Computed values

| Crystal | Space group | Functional | Cell volume per atom [Å³/atom] | experiment |
|---|---|---|---|---|
| double perovskite Ba2MgWO6 | Fm-3m | r²SCAN | 13.3 | volume = 13.35 Å³/atom (diffraction) |